Q: What does GGA-PBEsol give for tetragonal Y2CoNi3Si3Ge (P-4m2)?
A: The volume is 14.6 Å³/atom.

Q: What does LDA give for triclinic ordered AgAl0.5Ga0.5S0.5Se1.5 (P1)?
A: The volume is 22.6 Å³/atom.

Task: estimate the r²SCAN result for rhombohedral ordered PbS0.2Te0.8 (R-3m).
Answer: volume 33.1 Å³/atom

Task: estimate the MACE-MPA-0 (machine-learned potential) result for orthorhombic Zr2NiPt (Pmc21).
Answer: volume 18.2 Å³/atom

Q: What does PET-OMat-S (machine-learned potential) give for cubic MoMnAs (F-43m)?
A: The volume is 15.0 Å³/atom.

Q: What does r²SCAN give for monoclinic Hf2CoSn (P21/m)?
A: The volume is 19.4 Å³/atom.

Q: What does r2SCAN+D4 give for orthorhombic KIO2F2 (Pca21)?
A: The volume is 17.1 Å³/atom.
Experiment gives it a volume of 17.53 Å³/atom (diffraction).

Task: estimate the GGA-PBEsol result for tetragonal ordered RuGe0.2Si0.8 (P4/mmm).
Answer: volume 12.6 Å³/atom

Task: estimate the GGA-PBEsol result for AgCd2GaSe4 (I-42m).
Answer: volume 26.2 Å³/atom

Task: estimate the optB88-vdW result for cubic ordered W0.25Mo0.75 (Fm-3m).
Answer: volume 15.8 Å³/atom

Task: estimate the r²SCAN result for tetragonal ordered YCd0.5Mg0.5AsO (P-4m2).
Answer: volume 18.6 Å³/atom

Task: estimate the r2SCAN+D3(BJ) result for trigonal Rb2GeF6.
Answer: volume 15.3 Å³/atom
As measured, it has a volume of 15.61 Å³/atom (diffraction).

Q: What does GGA-PBEsol give for triclinic V2WSiGe5 (P1)?
A: The volume is 14.2 Å³/atom.

Task: estimate the r²SCAN result for orthorhombic NaCuZrTe3 (Pnma).
Answer: volume 27.8 Å³/atom

Task: estimate the PET-OMAD-S (machine-learned potential) result for monoclinic ordered RhAsTe0.5Se0.5 (P21).
Answer: volume 18.5 Å³/atom

Q: What does r²SCAN give for monoclinic MnFePt2Ni8 (C2/m)?
A: The volume is 11.8 Å³/atom.

Task: estimate the GGA-PBEsol result for trigonal GaAl2N2P (P3m1).
Answer: volume 13.6 Å³/atom

Q: What does HSE give for monoclinic Mg4ZnCdO6 (Pm)?
A: The volume is 10.1 Å³/atom.

Task: estimate the r²SCAN result for GeSiC2 (Ama2).
Answer: volume 14.2 Å³/atom

Task: estimate the r²SCAN result for hexagonal Hf6PdGa2 (P-62m).
Answer: volume 19.8 Å³/atom

Q: What does EAM (force field) give for TaCoNiAl (F-43m)?
A: The volume is 13.7 Å³/atom.

Task: estimate the r²SCAN result for monoclinic ScPdIn2 (C2/m).
Answer: volume 20.2 Å³/atom

Q: What does GGA-PBEsol give for tetragonal TiWCr2N2 (P4mm)?
A: The volume is 10.2 Å³/atom.

Q: What does rev-vdW-DF2 give for trigonal AsSeCl (P3m1)?
A: The volume is 24.0 Å³/atom.